Simulation summary

LiS2Sb (Pna21) by hybrid DFT (HSE06) => theoretical VBM–CBM gap 0.98 eV
KNaTe (Pnma) by hybrid DFT (HSE06) => theoretical VBM–CBM gap 2.89 eV
pyroxene-type BiGaO3 by hybrid DFT (HSE06) => theoretical VBM–CBM gap 3.10 eV
Mg3(BO3)F3 (P63/m) by hybrid DFT (HSE06) => theoretical VBM–CBM gap 7.66 eV
BiSbS3 (Pnma) by hybrid DFT (HSE06) => theoretical VBM–CBM gap 1.72 eV
actinium sulfide (Pnma) by hybrid DFT (HSE06) => theoretical VBM–CBM gap 1.94 eV
cesium thallium trichloride (Fm-3m) by DFT (r2SCAN) => theoretical VBM–CBM gap 1.25 eV [measured: CsTlCl3 (perovskite): optical gap = 2.5 eV (approximate)]
cubic yttrium oxyfluoride (F-43m) by hybrid DFT (HSE06) => theoretical VBM–CBM gap 7.53 eV [measured: YOF (R-3m): band gap = 7.2 eV (powder)]
Lu2MnPd2 (P4/mbm) by DFT (r2SCAN) => theoretical VBM–CBM gap 0.00 eV
F6Fe2Mg (C2/m) by DFT (PBE) => theoretical VBM–CBM gap 0.59 eV
vanadium antimonide (Cmcm) by DFT (PBEsol) => theoretical VBM–CBM gap 0.00 eV
Sr2TiO3F2 (P4/nmm) by DFT (r2SCAN) => theoretical VBM–CBM gap 2.72 eV [measured: band gap = 3.36 eV (powder, 295 K, diffuse reflectance)]